At the GW (G₀W₀@PBE) level, Li3N (space group P6/mmm, no. 191) shows a theoretical smallest direct gap of 1.967 eV.

Measurements on unstrained NaBr (Fm-3m) find a band gap of 7.4 eV. At the HSE06@PBE level, B1 NaBr (+1.2% biaxial strain parallel to (001)) shows a theoretical smallest direct gap of 5.108 eV.

According to GGA-PBE, Ge3Si7 (space group Cm, no. 8) ((100) biaxial strain, ε_∥ = +2%, ε_⊥ = 0) has a theoretical smallest direct gap of 0.916 eV.

According to HSE06@PBE, GeBiSb3Te7 (space group P3m1) (remark: doubtful: the step to a band edge, which was taken from another method's bands, may not hold here) has a theoretical smallest direct gap of 0.327 eV.

At the SCAN level, SnGeS2 (space group P21/m) shows a theoretical smallest direct gap of 1.114 eV.

At the r²SCAN level, Cs2PdF6 (space group Fm-3m) (+2% uniaxial strain along [111], other dimensions held) shows a theoretical smallest direct gap of 2.796 eV.

At the PBE+D3(BJ) level, a 2D form of Ga4N3Cl3 (-2% uniaxial strain along the shortest lattice vector) shows a theoretical smallest direct gap of 2.561 eV.

According to PBE0@PBE, Ge3N4 (space group I-43d, no. 220) has a theoretical smallest direct gap of 4.108 eV.

According to HSEsol, a 2D form of SnSSe has a theoretical smallest direct gap of 1.264 eV.

In the lab, PbTe (Fm-3m) shows a smallest direct gap of 0.32 eV (rocksalt, 300 K, direct). According to HSE, B1 PbTe has a theoretical smallest direct gap of 1.038 eV.

According to GGA-PBE, a 2D form of AlN has a theoretical smallest direct gap of 3.605 eV.

According to GGA-PBEsol, Ga2Al3P4As (space group R3m, no. 160) has a theoretical smallest direct gap of 1.542 eV.

According to GW (G₀W₀@PBE), GeSi3 (space group P-4m2, no. 115) has a theoretical smallest direct gap of 1.090 eV.

At the GGA-PBE level, SnGe2N4 (space group Imma, no. 74) ((001) biaxial strain, ε_∥ = +2%, ε_⊥ = 0) shows a theoretical smallest direct gap of 0.389 eV.

According to GGA-PBEsol, buetschliite (K2CaC2O6) (uniaxial ε_[1-100] = +4.5%, ε_⊥ = 0) has a theoretical smallest direct gap of 4.245 eV.

According to GGA-PBEsol, Cu3NbO4 (space group P-43m) (remark: doubtful: the gap is so narrow that the bands may be crossed or inverted) has a theoretical smallest direct gap of 0.364 eV.

At the r²SCAN level, Mg2GeSiO6 (space group Cc, no. 9) ([100]–[010] shear strain: +4.5%) shows a theoretical smallest direct gap of 4.497 eV.

At the HSEsol level, Pb4SSeTe2 (space group P2/m, no. 10) shows a theoretical smallest direct gap of 0.952 eV.

At the PBE0 level, Mg2GeSiN4 (space group Pc, no. 7) (uniaxial [100] strain of +2.25%) shows a theoretical smallest direct gap of 5.920 eV.

As measured, unstrained Si3N4 (Fd-3m) has a band gap of 4.85 eV (powder, soft X-ray emission and absorption). According to HSE06@PBE, beta-Si3N4 (space group P63/m, no. 176) ([11-20]–[1-100] shear strain: +3%) has a theoretical smallest direct gap of 6.029 eV.

According to HSEsol, Ba2AlSbO6 (space group P4/mmm) has a theoretical smallest direct gap of 1.885 eV.

According to B3LYP, BaAg2ZrTe4 (space group Cmm2, no. 35) (uniaxial [010] strain of +0.5%) has a theoretical smallest direct gap of 2.696 eV.

At the GGA-PBE level, Zn2ZrSiO6 (space group R3, no. 146) shows a theoretical smallest direct gap of 3.603 eV.

As measured, SrBaTi2O6 (alloy, Pm-3m) has a smallest direct gap of 3.96 eV (film, optical transmittance). According to GW (G₀W₀@PBE), SrBaTi2O6 (space group P4/mmm, no. 123) (constrained to the SrBaHf2O6 lattice) has a theoretical smallest direct gap of 2.590 eV.